DFT results

[DFT-r2SCAN] Ge1 Si2 Sn2 (P1, No. 1): length of lattice vector a = 4.197 Å, b = 5.951 Å, unit-cell parameter c = 11.02 Å
[DFT-r2SCAN] Ge3 Pt1 Te4 Y8 (R-3m, No. 166), substitutional Lu on the Y site (Lu_Y) (next to 3 Ge and 3 Te), 1 in 16: length of lattice vector a = 8.442 Å, unit-cell parameter c = 21.34 Å, average of the 6 shortest interatomic distances from the doping site = 2.993 Å, ΔV_atom/V_atom = -0.387 %
[DFT-r2SCAN] 6H-Ba3SrTa2O9: length of lattice vector a = 6.089 Å, unit-cell parameter c = 15.50 Å; vs experiment: a = 6.078, c = 15.336 Å (diffraction)
[DFT-r2SCAN] Al1 Ba1 Pd1 Sr1 (R3m, No. 160): length of lattice vector a = 4.438 Å, unit-cell parameter c = 26.00 Å
[DFT-r2SCAN] Al1 N1 (F-43m, No. 216), substitutional Sb on the Al site (Sb_Al), 1 in 27: length of lattice vector a = 4.408 Å, average of the 4 shortest interatomic distances from the doping site = 2.192 Å, ΔV_atom/V_atom = 2.630 %
[DFT-r2SCAN] Ru2NiCuAl4 (Cm), Co substituting for Ni, 1 in 4: length of lattice vector a = 5.714 Å, b = 5.716 Å, unit-cell parameter c = 6.884 Å, average of the 8 shortest interatomic distances from the doping site = 2.503 Å, ΔV_atom/V_atom = -0.268 %
[DFT-r2SCAN] bcc Mo, Sr on a lattice site (Sr_Mo), 1.85% Sr: length of lattice vector a = 3.163 Å, average of the 8 shortest interatomic distances from the doping site = 2.838 Å, ΔV_atom/V_atom = 1.143 %
[DFT-r2SCAN] MgZn2-type HfMn2, substitutional vanadium on the Hf site, 1 in 12 (remark: doubtful): length of lattice vector a = 4.901 Å, unit-cell parameter c = 8.180 Å, average of the 16 shortest interatomic distances from the doping site = 2.888 Å, ΔV_atom/V_atom = -0.358 %
[DFT-PBEsol] GaSe2, I substituting for Se (2-fold site) in a sheet, 1 in 48: length of lattice vector a = 3.779 Å, b = 7.714 Å, geometric thickness (center to center of the outermost atoms) = 3.964 Å, average of the 2 shortest interatomic distances from the doping site = 3.045 Å, areal strain based on area per atom = -0.069 %
[r2SCAN+rVV10] Ge3Bi2Te6 (Cm), Se substituting for Te (site 4 of 6), 1 in 18: length of lattice vector a = 7.321 Å, b = 4.228 Å, unit-cell parameter c = 21.66 Å, average of the 6 shortest interatomic distances from the doping site = 3.137 Å, ΔV_atom/V_atom = -0.812 %
[DFT-HSE06] Cs2 Te3 (Immm, No. 71), substitutional Sb on the Te site (Sb_Te) (4-fold site), 1 in 21 (remark: doubtful: the cells may differ in a second way, such as a distortion that only some of them made, so their differences needn't come from the stated change): length of lattice vector a = 4.551 Å, b = 8.959 Å, unit-cell parameter c = 11.15 Å, average of the 4 shortest interatomic distances from the doping site = 3.076 Å, ΔV_atom/V_atom = 2.765 %
[DFT-r2SCAN] Au5 In1 Mn1 (P4/mmm, No. 123), substitutional Sn on the In site (Sn_In), 1 in 4: length of lattice vector a = 4.029 Å, unit-cell parameter c = 8.247 Å, average of the 8 shortest interatomic distances from the doping site = 2.873 Å, ΔV_atom/V_atom = 0.234 %